Sc₂FeCoGa₄ in Pm, #6 by DFT-r2SCAN => volume 16 Å³ per atom
LaAu₂Zn₂ in I4/mmm, #139 by DFT-r2SCAN => volume 21 Å³ per atom
parafransoletite (Ca₃Be₂(HPO₄)₂(PO₄)₂·4H₂O) by DFT-r2SCAN => volume 10 Å³ per atom; vs measured: volume = 9.86 Å³/atom (diffraction)
ZnIn₄Ga in I422, #97 by DFT-r2SCAN => volume 23 Å³ per atom
Sc₄CuGaAl₂ in R3̄m, #166 by DFT-r2SCAN => volume 19 Å³ per atom
Fe₄Ni₇Rh in P1̄, #2 by DFT-r2SCAN => volume 11 Å³ per atom
Bi₂MgMnS₄Br₂ in C2/m, #12 by DFT-r2SCAN => volume 24 Å³ per atom
Zr₂AgIn₅ in Pbam, #55 by DFT-r2SCAN => volume 21 Å³ per atom
Sr₂Au₃Zn₆ in P6̄2m, #189 by DFT-r2SCAN => volume 21 Å³ per atom
magnesium orthogermanate (Mg₂GeO₄) in Imma, #74 by DFT-r2SCAN => volume 10 Å³ per atom; vs measured: Mg2GeO4 (Fd-3m): volume = 10.01 Å³/atom (diffraction)
CsRb₂HgF₆ in P2₁/c, #14 by DFT-r2SCAN => volume 22 Å³ per atom
Yb2Fe2O7 in Fd-3m by r2SCAN+U => volume 11 Å³ per atom